Simulation summary

compound, space group, system, theory, remark, result, lab value
Ti3Au2In, P4/mmm, at 4 GPa, r²SCAN, doubtful, maximum atom-resolved spin moment 0.738 μ_B, -
K2PbMnV2O8, P-3m1, -, GGA-PBEsol, -, maximum atom-resolved spin moment 3.960 μ_B, -
Ag2FeCuP2O8, "P-4, tetragonal", -, AM05, -, maximum atom-resolved spin moment 3.704 μ_B, -
RbMnSb, P4/nmm, on the lattice of RbMnAs, HSE, doubtful: this method may have relaxed the cell to another structure than the given one, maximum atom-resolved spin moment 4.148 μ_B, "unstrained RbMnSb (P4/nmm): ordered moment = 4.22 μB (powder, for Mn, 9.9 K, neutron diffraction)"
MnGa2Se4 (manganese gallium selenide), "I-4, tetragonal", -, N12, -, maximum atom-resolved spin moment 4.084 μ_B; 50th-percentile optical transition energy 4.513 eV, "ordered moment = 4.8 μB (for Mn, neutron powder diffraction at 4.2 and 3 K)"
thallium chromium fluoride TlCrF6, "R-3, rhombohedral", under biaxial strain of +1.5% in the (0001) plane, GGA-PBEsol, -, "maximum atom-resolved spin moment 2.708 μ_B; MAE per atom (> 0 for easy axis) -0.002 meV/atom; MCA energy density (+ easy axis, − easy plane) -0.028 MJ/m³; M_orb for the most magnetic atomic species -0.045 μ_B; strain-induced change in total energy -0.099 meV/atom; ⟨σ_∥⟩ (tension positive) 0.427 GPa", -
CrCl3 (chromium(III) chloride), "Pm-3m, cubic", -, GGA-PBEsol, doubtful, maximum atom-resolved spin moment 3.893 μ_B, "CrCl3 (hexagonal): ordered moment = 2.7 μB (for Cr, neutron diffraction)"
barium ruthenium niobium oxide Ba2RuNbO6, "I4/mmm, tetragonal", -, HSE, -, maximum atom-resolved spin moment 0.827 μ_B, -
KVSe2O8, "C2/m, monoclinic", with the lattice vectors of KVS2O8, SCAN, -, maximum atom-resolved spin moment 1.794 μ_B, -
barium nickel oxide Ba6Ni5O15, "R32, rhombohedral", -, r²SCAN, -, maximum atom-resolved spin moment 1.619 μ_B, -
PrBr3 (praseodymium bromide), "Cmcm, orthorhombic", -, B1WC, -, maximum atom-resolved spin moment 1.909 μ_B, -
CuF3 (copper(III) fluoride), "C2/m, monoclinic", -, vdW-DF-C09, "doubtful: the run may have ended in a false, metastable or unconverged electronic or spin state", maximum atom-resolved spin moment 0.000 μ_B, -